Calculated properties

mBEEF run on tetragonal RhLa₂CaBa (P4/mmm, no. 123) finished: formation energy from the elements = -0.3 eV per atom
r2SCAN-L run on orthorhombic Mn₃PdB₂ (Fmm2, no. 42) (remark: doubtful: it includes the strain energy of another functional's geometry) finished: formation energy from the elements = -0.1 eV per atom
optPBE-vdW run on hexagonal SnTi₂ (P6̄2m, no. 189) finished: formation energy from the elements = -0.2 eV per atom
PET-MAD-S 1.6 (machine-learned potential) run on ZnCAs2 (R-3m) finished: formation energy from the elements = 0.7 eV per atom
DFT (r2SCAN) run on tetragonal Ga₂La₄O (I4/mmm, no. 139) finished: formation energy from the elements = -1.2 eV per atom
DFT-PBEsol run on MgCu2Ga2S5 (Cm) finished: formation energy from the elements = -0.8 eV per atom
DFT-PBEsol run on tetragonal Ga₆ZnAg (P4/mmm, no. 123) finished: formation energy from the elements = 0.0 eV per atom
hybrid DFT (HSE06) run on trigonal Sn₂Ir₂Mg (P3̄m1, no. 164) finished: formation energy from the elements = -0.4 eV per atom
DFT (r2SCAN) run on Zr2FeHg (P4/mmm) finished: formation energy from the elements = -0.2 eV per atom
AM05 run on BaMgAu2Al2 (P-3m1) finished: formation energy from the elements = -0.6 eV per atom
PET-OMAD-S (machine-learned potential) run on orthorhombic Al₃GaInN₅ (Imm2, no. 44) finished: formation energy from the elements = -1.0 eV per atom
PET-OMAD-S (machine-learned potential) run on hexagonal GaNb₂ (P6̄2m, no. 189) finished: formation energy from the elements = -0.2 eV per atom
r2SCAN+rVV10 run on CdHg2ZnS4 (Cm) (remark: doubtful: it includes the strain energy of another functional's geometry) finished: formation energy from the elements = -0.6 eV per atom
AM05 run on trigonal CuScMgP₂ (P3m1, no. 156) (remark: doubtful: it includes the strain energy of another functional's geometry) finished: formation energy from the elements = -0.8 eV per atom
BLYP run on hexagonal Ag₃Ru₃MoTa (P6̄m2, no. 187) (remark: doubtful: it includes the strain energy of another functional's geometry) finished: formation energy from the elements = 0.4 eV per atom
DFT (r2SCAN) run on tetragonal Cu₂RhTa (I4/mmm, no. 139) finished: formation energy from the elements = -0.2 eV per atom
OFR2 run on tetragonal In₂SbTe (P4/mmm, no. 123) finished: formation energy from the elements = -0.2 eV per atom
hybrid DFT (HSE06) run on orthorhombic V₃NbC₄ (Pmmm, no. 47) (remark: doubtful: it includes the strain energy of another functional's geometry) finished: formation energy from the elements = -0.5 eV per atom
MS0 run on monoclinic Ca₃SrGe₂O₈ (Pm, no. 6) finished: formation energy from the elements = -2.6 eV per atom
DFT-PBEsol run on Ba2CuO3 (Immm) finished: formation energy from the elements = -2.0 eV per atom
LAK run on SrPdCd4 (F-43m) finished: formation energy from the elements = -0.2 eV per atom
DFT (r2SCAN) run on orthorhombic InPd₃ (Pmmn, no. 59) finished: formation energy from the elements = -0.5 eV per atom; vs observed: InPd3 (I4/mmm): formation enthalpy -212.6 kJ/mol (powder, 320 K, liquid-tin solution calorimetry)
SCAN+rVV10 run on rhombohedral Ga₃InTe₂Se₂ (R3m, no. 160) (remark: doubtful: it includes the strain energy of another functional's geometry) finished: formation energy from the elements = -0.4 eV per atom
DFT (LDA) run on tetragonal MgK₂GeO₄ (I4̄, no. 82) finished: formation energy from the elements = -2.3 eV per atom
LDA+SOC run on orthorhombic Ba₄TeSeH₄ (Cmmm, no. 65) (remark: doubtful: it includes the strain energy of another functional's geometry) finished: formation energy from the elements = -1.1 eV per atom
PET-OMat-S (machine-learned potential) run on hexagonal Pd₅Pt (P6̄m2, no. 187) finished: formation energy from the elements = 0.0 eV per atom
PET-OMat-S (machine-learned potential) run on trigonal AlGa₃N₃As (P3m1, no. 156) finished: formation energy from the elements = -0.3 eV per atom
PET-OMAD-S (machine-learned potential) run on tetragonal In₂AuCu₅ (I4/mmm, no. 139) finished: formation energy from the elements = 0.0 eV per atom
PET-OMat-S (machine-learned potential) run on AgHg2BS4 (I-4) finished: formation energy from the elements = -0.2 eV per atom
rSCAN run on Sr2Al3Zn (R-3m) (remark: doubtful: it includes the strain energy of another functional's geometry) finished: formation energy from the elements = -0.3 eV per atom
optB86b-vdW run on orthorhombic PtRb₂Te₂ (Immm, no. 71) (remark: doubtful: it includes the strain energy of another functional's geometry) finished: formation energy from the elements = -0.8 eV per atom
DFT (r2SCAN) run on LuMnNO (P4/mmm) (remark: not the ground state) finished: formation energy from the elements = -2.0 eV per atom